Computed values

With r²SCAN, we obtain for RbNa2P (Fm-3m) a computed minimum direct band gap of 1.568 eV.
With PBEsol, we obtain for Hf3TaN (Pm-3m, #221) an average volume per atom of 17.1 A^3/atom.
Calculations on ScPdZnSn (F-43m, #216) with MS-PBEl yield a ΔHf of -0.62 eV/atom.
With rVV10, we obtain for Ga2SeTe2 (R-3m, #166) a bulk modulus B of 41 GPa. In experiments on Ga2SeTe2 (defect zincblende, periodic 2D vacancy structures, F-43m), the bulk modulus is 45 GPa (powder, 300 K, high-pressure X-ray diffraction in diamond anvil cell).
With HSE06, we obtain for wurtzite aluminium arsenide a computed Eg of 2.41 eV. As measured, AlAs (F-43m) has a band gap of 2.16 eV.
Calculations on Sr2FeO2Cl2 (I4/mmm, #139) with r²SCAN-L yield a density of states within about 0.2 eV of the Fermi energy of 0.249 states/eV per atom, a spin polarization near EF of -71.36 % and a maximum local spin moment of 3.227 μB.
Calculations on gamma-InSe (R3m) (+1.12% shear strain between [1-100] and [11-20]) with PET-OMat-S+D3(BJ) (machine-learned potential) yield a lowest zone-center optical phonon frequency (negative if imaginary) of 36.19 cm-1.
Calculations on MgRh2ZnGa2 (P-3m1, #164) with HSE06 yield a computed Eg of 0.00 eV.
Calculations on wurtzite beryllium monoxide (P63mc, #186) with r²SCAN yield an arithmetic mean of the Voigt and Reuss shear moduli of 164.7 GPa, a Young's modulus (Voigt–Reuss–Hill average) of 395.6 GPa, an energy relative to the P42/mnm phase of -14.77 meV per atom, a ν (Hill average) of 0.201 and a polycrystalline P-wave velocity of 12.08 km/s. In experiments on BeO (P63mc), the shear modulus is 167 GPa (wurtzite), the Young's modulus is 345 GPa (ceramic, 99.5% pure), the Poisson's ratio is 0.26 (hexagonal, ceramic, 99.5% pure) and the longitudinal speed of sound is 12.391 km/s (wurtzite, 298 K, Hill average from single-crystal constants, ultrasonic pulse).
With HSE06, we obtain for Hf2Pb (Cmcm) a ΔHf of -0.09 eV/atom.
With MACE-MPA-0+D3(BJ) (machine-learned potential), we obtain for K2BaMo2O8 (R-3m, #166) (under uniaxial strain of +2% in the [1-100] direction, other dimensions fixed) an E_strain of 0.947 meV per atom and a uniaxial tensile stress (negative in compression) of 0.814 GPa.
With PBEsol, we obtain for VRh (Cmmm, #65) a density of states within about 0.2 eV of the Fermi energy of 0.823 states/eV per atom and an average band velocity magnitude at EF of 2.705 10⁵ m/s.
With PBEsol, we obtain for Ba2AlNbO6 (Fm-3m) a ν (Hill average) of 0.250, a polycrystalline P-wave velocity of 6.913 km/s, a transverse acoustic velocity vT in polycrystalline form of 3.990 km/s and a ΘD (elastic) of 568.4 K.
Calculations on NiAs-type magnesium selenide with PBEsol yield an average volume per atom of 20.3 A^3/atom.
With PBEsol, we obtain for Sr2AgZn (Amm2, #38) an average volume per atom of 30.2 A^3/atom.
Calculations on CoPt2 (C2/m, #12) with r²SCAN yield a density of states within about 0.4 eV of the Fermi energy of 0.815 states/eV per atom, a spin polarization near EF of -37.99 % and a maximum local spin moment of 2.191 μB.